DFT results

Calculations on Sn4PbSe5 (space group I4/m) with r2SCAN meta-GGA yield a volume of 27.6 Å3/atom. Calculations on WPdPt (space group Cmcm) (+2.4% biaxial strain in the (100) plane) with HSEsol yield a volume of 15.0 Å3/atom. With PET-MAD-S 1.6 (machine-learned potential), we obtain for PtAuAgZn (space group P4mm) a volume of 16.0 Å3/atom. Measurements on SnSe2 (P-3m1) at ambient pressure find a volume of 25.64 Å³/atom (diffraction). With r²SCAN+rVV10+SOC, we obtain for CdI2-type SnSe2 (at 4 GPa) a volume of 23.9 Å3/atom. With PET-OMat-S+D3(BJ) (machine-learned potential), we obtain for Ca3SSe2 (space group P-3m1) (at 0.5 GPa) a volume of 24.1 Å3/atom. With MACE-MPA-0+D3(BJ) (machine-learned potential), we obtain for Ag2Au2TeSe (space group Cmm2) a volume of 25.0 Å3/atom. With SCAN+rVV10, we obtain for Nb3W5 (space group P4/mmm) a volume of 16.3 Å3/atom. With DFT-LDA, we obtain for TiAl2Si2 (space group P-3m1) a volume of 16.3 Å3/atom.